Simulation summary

HfZr5N6O3 (No. 8) by PBEsol => volume 12 Å³/atom
Na3AgO (No. 221) by PBE => volume 20 Å³/atom
HfZr3N4 (Pm-3m) by SevenNet-l3i5 (machine-learned potential) => volume 12 Å³/atom
Bi4Sb3AsSe6Te6 (No. 6) by PET-OMat-S+D3(BJ) (machine-learned potential) => volume 29 Å³/atom
TaN (No. 194) by PET-OMAD-S (machine-learned potential) => volume 11 Å³/atom; vs experimental value: volume = 9.89 Å³/atom (diffraction)
ordered TiTa0.5Nb0.5SiGe (No. 25) by PBE => volume 16 Å³/atom
MgAl (No. 51) by r2SCAN => volume 19 Å³/atom
ordered Sc0.6Ga0.2Al0.1In0.1N (No. 38) by PET-OMat-S+D3(BJ) (machine-learned potential) => volume 11 Å³/atom
MoSSe (No. 164) by PBE+D3(BJ) => volume 18 Å³/atom
ScAlO3 (No. 161) by SevenNet-l3i5 (machine-learned potential) => volume 10 Å³/atom; vs experimental value: ScAlO3 (Pnma): volume = 9.30 Å³/atom (293 K, diffraction)
FeSe (No. 194) by PBEsol => volume 15 Å³/atom; vs experimental value: volume = 17.02 Å³/atom (diffraction)
SnSi3 (P3m1) by PBEsol => volume 23 Å³/atom